Computed values

When Ce2Pt2CdPb (Cm) is calculated with MACE-MPA-0 (machine-learned potential), the volume per atom is 24.7 Å3/atom. In experiments on SnS1.25Se0.75 (alloy, P-3m1), the optical gap is 1.71 eV (300 K, piezoreflectance). We ran PBEsol0 on Sn4S5Se3 (Cm) (Cm atomic arrangement with 33% mixed pairs) and found that its calculated minimum direct band gap is 2.144 eV. When TiTaC2 (P2/m) (uniaxially strained by -0.75% along [001]) is calculated with GGA-PBEsol, the D(E) averaged from about 0.4 eV below to about 0.4 eV above E_F is 0.284 states/eV per atom, the total energy per atom referenced to zero strain is 0.935 meV/atom and the uniaxial normal stress (compression negative) is -3.676 GPa. We ran PBE0 on In4S5Se (C2) (+2.4% (010) biaxial strain) (remark: doubtful: the step to a band edge, which was taken from another method's bands, may not hold here) and found that its calculated minimum direct band gap is 1.414 eV. When Ba3SrTa2O9 (P63/mmc) is calculated with AM05, the effective mass of electrons is 1.30 mₑ. Experimentally, unstrained Si2N2O (Cmc21) has a volume of 11.81 Å³/atom (diffraction). We ran PET-OMAD-S (machine-learned potential) on sinoite (Si2N2O) (+2.4% (010) biaxial strain) and found that its volume per atom is 12.4 Å3/atom. When La2Pd2ZnSn (Pc) (+2.4% biaxial strain in the (100) plane, other dimensions held) is calculated with r²SCAN, the calculated E_gap is 0.00 eV. We ran MACE-MPA-0 (machine-learned potential) on Ga3SbN4 (Cm) (remark: without LO-TO splitting) and found that its highest optical phonon frequency at Γ is 594 cm-1. When SnSiO4 (P-3m1) is calculated with GGA-PBE, the hole conductivity effective mass (directional harmonic mean) is 2.156 mₑ. We ran PET-OMat-S (machine-learned potential) on Na2Ge2Br3I3 (Pmmm) (at a pressure of 1.5 GPa) and found that its volume per atom is 35.1 Å3/atom. In experiments on GeO2 (P42/mnm), the volume is 9.26 Å³/atom (diffraction). We ran GGA-PBEsol on rutile GeO2 and found that its volume per atom is 9.4 Å3/atom. When a 2D form of SnCdS2 (cell parameters taken from SnCdSe2) is calculated with vdW-DF-cx, the calculated E_gap is 1.52 eV. When SnGeSeTe (Pmn2_1) (-3% (010) biaxial strain) is calculated with rev-vdW-DF2, the maximum distance from Sn to its first-shell neighbors is 2.862 angstrom and the (010) out-of-plane strain is 1.593 %. We ran PBE+D3(BJ) on VSn2NbS8 (P2/m) and found that its D(E) averaged from about 0.4 eV below to about 0.4 eV above E_F is 0.309 states/eV per atom, its degree of spin polarisation around E_F is 54.04 % and its maximum atom-resolved spin moment is 1.419 Bohr magnetons. We ran PET-MAD-S 1.6 (machine-learned potential) on WMo3N4 (P6_3mc) (+2% equibiaxial strain in (0001), other strain components zero) and found that its total energy per atom referenced to zero strain is 14.73 meV/atom and its mean in-plane normal stress in the tension-positive convention is 11.33 GPa. We ran GFN1-xTB (tight binding) on alpha-Ti (P6_3/mmc) (uniaxially strained by +2.25% along [0001], zero transverse strain) (remark: without LO-TO splitting) and found that its highest optical phonon frequency at Γ is 292 cm-1. When Sc3Ga5BAl3N12 (P31m) (-1% (10-10) biaxial strain) is calculated with r²SCAN, the calculated minimum direct band gap is 2.725 eV. In experiments on unstrained In3PAs2 (alloy, F-43m), the band gap is 0.7 eV (0 K, transmission edge and photoluminescence). When In3PAs2 (Pmm2) (+2% (001) biaxial strain) is calculated with HSE, the calculated E_gap is 0.44 eV. When Cd2SSe (R-3m) is calculated with rev-vdW-DF2, the volume per atom is 22.3 Å3/atom. When TiReFeIr (P4mm) (cell parameters taken from TiReFeCo) is calculated with GGA-PBE, the D(E) averaged from about 0.2 eV below to about 0.2 eV above E_F is 0.824 states/eV per atom, the mean Fermi speed is 2.773 10⁵ m/s, the degree of spin polarisation around E_F is -27.89 % and the maximum atom-resolved spin moment is 1.806 Bohr magnetons. We ran PET-MAD-S 1.6 (machine-learned potential) on HfZr4NbN6 (Cm) (+1.5% biaxial strain in the (001) plane) and found that its volume per atom is 12.1 Å3/atom. Experimentally, MgZnO2 (alloy, P63mc) has a band gap of 4.5 eV (film). When MgZnO2 (P3m1) is calculated with LDA+U, the calculated E_gap is 2.04 eV. In the lab, CsCaBr3 (Pm-3m) shows a melting point of 821 °C, or 1094 K (congruent, differential thermal analysis). We ran r²SCAN on cubic CsCaBr3 and found that its melting point is 978.2 K. When TaNbCo6 (P-6m2) (+1.2% (0001) biaxial strain) is calculated with PET-MAD-S 1.6 (machine-learned potential), the volume per atom is 11.9 Å3/atom. We ran GGA-PBEsol on Cd5S2SeTe2 (R3m) (uniaxially strained by -2.25% along [0001]) (remark: doubtful: the gap is so narrow that the bands may be crossed or inverted) and found that its calculated minimum direct band gap is 0.069 eV. When ZrTi3O8 (Cm) (+1.6% (100) biaxial strain) is calculated with r2SCAN+D3(BJ)-ATM (remark: doubtful), the hole conductivity effective mass (directional harmonic mean) is 6.633 mₑ. We ran r²SCAN on InSc3N4 (Pmm2) (+1% (001) biaxial strain) and found that its effective mass of electrons is 0.77 mₑ. We ran r²SCAN on BaSnTi2O6 (P4/mmm) and found that its volume per atom is 12.4 Å3/atom. When unstrained CdTe (F-43m) is measured, the volume is 34.01 Å³/atom (diffraction). We ran SevenNet-l3i5 (machine-learned potential) on B1 CdTe (+0.5% (001) biaxial strain) and found that its volume per atom is 29.0 Å3/atom. When Ge3Si3N8 (P-6) (-2.25% biaxial strain in the (0001) plane, other dimensions held) is calculated with HSE06@PBE, the calculated E_gap is 5.00 eV. We ran GFN1-xTB (tight binding) on SnGeBi4Se8 (C2/m) and found that its volume per atom is 24.2 Å3/atom. We ran PET-OMat-S (machine-learned potential) on TaZrCN (P3m1) and found that its volume per atom is 12.1 Å3/atom.